Computed values

r²SCAN predicts that La2(HPO3)3·2H2O (P-1) has a bulk modulus K of 44 GPa.

r2SCAN+rVV10 gives Cs3SbO3 (P2_13) a bulk modulus K of 23 GPa.

r²SCAN predicts that Sc3Ir2Au (P4/mmm) has a bulk modulus K of 151 GPa.

r2SCAN+rVV10 gives Ba2ZnSb2 (Cmc21) a bulk modulus K of 34 GPa.

r²SCAN predicts that CaZr(SO4)3 (R3c) has a bulk modulus K of 72 GPa.

r²SCAN gives α-lithium aluminium hydride a bulk modulus K of 15 GPa.

r²SCAN gives manganese tetraboride (Immm) a bulk modulus K of 285 GPa. Experimentally, MnB4 (monoclinic, Peierls-distorted, P21/c) has a bulk modulus of 254 GPa (synchrotron powder X-ray diffraction in diamond anvil cell).

r²SCAN gives W2B3 (Imm2) a bulk modulus K of 342 GPa.

r²SCAN predicts that TiMn2Ga3 (Cmmm) has a bulk modulus K of 100 GPa.

r2SCAN+rVV10 gives CaLa4Se5 (I4/m) a bulk modulus K of 71 GPa.

r²SCAN gives VCo4Ge2 (R-3m) a bulk modulus K of 166 GPa.

r²SCAN predicts that Ti5Zn4Ga (P4/mmm) has a bulk modulus K of 117 GPa.